First-principles data

Crystal & Symmetry & lab value & Method & Volume [Å³/atom] \\
\hline
AgHgBrF2 & P21/m & - & r2SCAN+rVV10 & 18.9 \\
CdAlCrS4 & P4122 & - & DFT (r2SCAN) & 19.4 \\
SrAgIO$_{6}$ & #149 & - & DFT (r2SCAN) & 14.8 \\
Ti$_{6}$CrGa$_{5}$ & #71 & - & DFT (r2SCAN) & 15.6 \\
Ca2Ag3Zn & Cm & - & DFT (r2SCAN) & 22.4 \\
C$_{17}$H$_{13}$ClCuN$_{2}$O$_{6}$ & #2 & - & r2SCAN+rVV10 & 10.1 \\
La2Ce3AcN6 & C2/m & - & DFT (r2SCAN) & 17.7 \\
CsFeH$_{3}$CP$_{2}$O$_{10}$ & #14 & volume 12.91 Å³/atom (295 K, diffraction) & r2SCAN+U+rVV10 & 12.7 \\
C$_{20}$H$_{24}$N$_{4}$O$_{6}$ & #2 & - & r2SCAN+rVV10 & 8.9 \\
LaCo$_{6}$Ga$_{12}$ & #166 & - & DFT (r2SCAN) & 15.1 \\
C$_{2}$H$_{6}$ClN$_{3}$OS & #14 & volume 10.94 Å³/atom (120 K, diffraction) & r2SCAN+rVV10 & 10.6 \\
Ag$_{3}$PO$_{4}$ & #31 & Ag3PO4 (P-43n): volume 13.68 Å³/atom (diffraction) & DFT (r2SCAN) & 13.8 \\